[PET-OMat-S (machine-learned potential)] ordered Al₀.₇₅Ga₀.₂₅P in P4̄3m, No. 215: ΔE_mix vs. F4̄3m AlP and F4̄3m GaP = 1.003 meV/atom
[DFT (PBEsol)] rock-salt TiC in Fm-3m, +1.6% biaxial strain in the (001) plane: resistivity ρ at 300 K = 14.0 μΩ-cm [experiment: unstrained TiC (NaCl type, Fm-3m): resistivity 50 μΩ cm]
[r2SCAN meta-GGA] RbO₃I in R3m, No. 160 (remark: doubtful: two programs disagree under PBEsol): VRH Poisson's ratio = 0.240
[PBE+rVV10L+U] MgGeN₂ in R3̄m, No. 166: harmonic average of the effective mass of holes over crystal directions = 0.711 mₑ
[r2SCAN meta-GGA] VNbTi₂N₄ in Cmmm, No. 65: density of states N(E) averaged over approximately EF ± 0.2 eV = 0.497 states/eV per atom
[DFT (PBEsol)] Ti2InC in P63/mmc: resistivity ρ at 300 K = 11.7 μΩ-cm [experiment: resistivity 20 μΩ cm (polycrystal, 295 K)]
[PBEsol+D3] Ca2ZnN2 in I4/mmm: calculated min. direct gap = 0.919 eV [experiment: smallest direct gap 1.9 eV (crystalline Ca2ZnN2, powder)]
[DFT (PBE)] Sn₃Ag in P3̄m1, No. 164: calculated band gap Eg = 0.00 eV